DFT results

compound; space group; system; method; remark; result; expt.
Ta2V2CN3; Pm; -; PBEsol; -; "lowest ω_opt(Γ) (< 0 if imaginary) 163.0 cm-1; electron-phonon coupling constant λ 0.306; electron MFP at 300 K 5.021 nm"; -
AlGa2As3; C2221; -; PBEsol; -; "directionally averaged hole effective mass (harmonic mean) 0.130 mₑ; shear modulus (VRH average) 41.81 GPa; VRH Young's modulus 104.7 GPa; polycrystalline Poisson's ratio ν (Hill average) 0.252; empirically estimated Vickers hardness 6.313 GPa"; -
In2CuAgSe4; I-4; at 4 GPa; SCAN+rVV10; -; V/N 24.3 A^3/atom; -
Al3CuNiPt; P3m1; -1.2% uniaxial strain along [1-100]; MACE-MPA-0 (machine-learned potential); -; "E_strain 0.419 meV atom⁻¹; uniaxial tensile stress (negative in compression) -0.926 GPa"; -
Ni2YGe; R-3m; -; r2SCAN-L; -; E_f -0.55 eV atom⁻¹; -
BiAuCa2; Fm-3m; -2.25% biaxial strain in the (001) plane; HSE06; -; "density 7.594 g/cc; mean distance to the closest neighbouring atom 3.257 Å; shortest bond length from Au to its first coordination sphere 3.257 Å; largest Au–ligand distance in the first coordination shell 3.257 Å; lattice strain Δd/d0 of the (001) planes 0.968 %"; -
RhLi3O4; Cmmm; -1% biaxial strain in the (010) plane; revPBE0; -; "frequency of the highest optical mode at Γ in the computed cell 710.8 cm-1; highest spin moment of any atom 0.994 μB; E_strain 0.915 meV atom⁻¹; average of the two in-plane principal stresses (tension taken as positive) -1.660 GPa"; -
Sc2SiGeTe6; R3; -; HSE06+D3(BJ); -; "calculated minimum vertical band gap 1.516 eV; directionally averaged hole effective mass (harmonic mean) 0.322 mₑ; shear modulus (VRH average) 23.67 GPa; VRH Young's modulus 57.57 GPa; elastic tensor component C11 88.39 GPa; elastic tensor component C12 18.93 GPa"; -
6H-silicon carbide; -; -1% biaxial strain in the (10-10) plane; PET-MAD-S 1.6 (machine-learned potential); -; "E_strain 3.323 meV atom⁻¹; average of the two in-plane principal stresses (tension taken as positive) -5.217 GPa"; -
GaAlIn2S4; P1; -; r2SCAN; -; "directionally averaged hole effective mass (harmonic mean) 0.570 mₑ; shear modulus (VRH average) 23.28 GPa; VRH Young's modulus 57.10 GPa; polycrystalline Poisson's ratio ν (Hill average) 0.226; polycrystalline longitudinal sound velocity 4.092 km s⁻¹"; -
SnPd2La2As; P-6m2; -; rev-vdW-DF2; -; V/N 24.6 A^3/atom; -
ScAlN2; C2/m; +2% uniaxial strain along [100]; PET-OMAD-S (machine-learned potential); -; V/N 9.9 A^3/atom; -
thortveitite-type yttrium disilicate; -; +2% biaxial strain in the (001) plane, other dimensions held; PBEsol; -; calculated energy gap 4.62 eV; -
Ni3Sc2Ca; P4/mmm; -; PET-OMat-S (machine-learned potential); -; E_f -0.35 eV atom⁻¹; -
ordered GaAs0.8Sb0.2; I-4m2; -; PBEsol; -; "shear modulus (VRH average) 39.69 GPa; VRH Young's modulus 98.85 GPa; elastic tensor component C11 125.2 GPa; elastic tensor component C12 22.85 GPa; elastic tensor component C13 46.07 GPa; elastic tensor component C33 101.4 GPa"; -
Ga3AlCaO7; P1; +2% uniaxial strain along [010], other dimensions held; HSE06; -; "mean distance to the closest neighbouring atom 1.844 Å; shortest bond length from O to its first coordination sphere 1.736 Å; largest O–ligand distance in the first coordination shell 1.896 Å"; -
ZnPb2I6; P-31m; on the lattice of Pb2CdI6; GW (G₀W₀@r2SCAN); -; calculated energy gap 3.61 eV; -
PbBaF4; P4/mmm; -; HSE06; -; "calculated minimum vertical band gap 6.407 eV; directionally averaged hole effective mass (harmonic mean) 2.382 mₑ"; -
Al2PdPt; Fm-3m; -; EAM (force field); -; "elastic tensor component C11 39.76 GPa; elastic tensor component C12 105.3 GPa; elastic tensor component C44 38.11 GPa"; -
Fe2CoPd2Ni; P4mm; -; EAM (force field); -; bulk modulus B 169 GPa; -
Bi2TiHf3P2; P3m1; -; PBEsol; -; "elastic tensor component C33 193.0 GPa; elastic tensor component C44 109.0 GPa; polycrystalline Poisson's ratio ν (Hill average) 0.263; polycrystalline longitudinal sound velocity 4.371 km s⁻¹; shear sound speed (polycrystalline) 2.480 km s⁻¹; θD^el 301.9 K"; -
Ca2AuPd; Fm-3m; -; RPA@r2SCAN; -; E_f -0.68 eV atom⁻¹; -
ordered InP0.6As0.4; Imm2; -; LDA; -; V/N 25.6 A^3/atom; -
NaYS2; R-3m; -; mBEEF; -; E_f -2.13 eV atom⁻¹; -
corundum iridium(III) oxide; -; -; PBEsol; -; V/N 10.8 A^3/atom; -
ordered MgSe0.5Te0.5; P4/mmm; -; LDA+SOC; -; calculated minimum vertical band gap 0.594 eV; -
molybdenum phosphide; Fm-3m; -; PET-OMAD-S (machine-learned potential); -; V/N 14.7 A^3/atom; MoP (P-6m2): volume = 14.35 Å³/atom (diffraction)
ordered In0.4Al0.6As; I-4m2; at 1 GPa; HSE06; -; V/N 24.6 A^3/atom; -
Zr2SnS2Se4; C2; -; HSE06+D3(BJ); -; lowest ω_opt(Γ) (< 0 if imaginary) 43.65 cm-1; -
Ru3Mo5; P4/mmm; -; PBEsol; without LO-TO splitting; highest-frequency Γ mode without LO–TO splitting 237 cm-1; -
Ga2AlB3N2P4; Cm; -; PBEsol; -; lowest ω_opt(Γ) (< 0 if imaginary) 77.25 cm-1; -
silver orthotellurate; R-3; -; TASK; -; directionally averaged hole effective mass (harmonic mean) 1.449 mₑ; -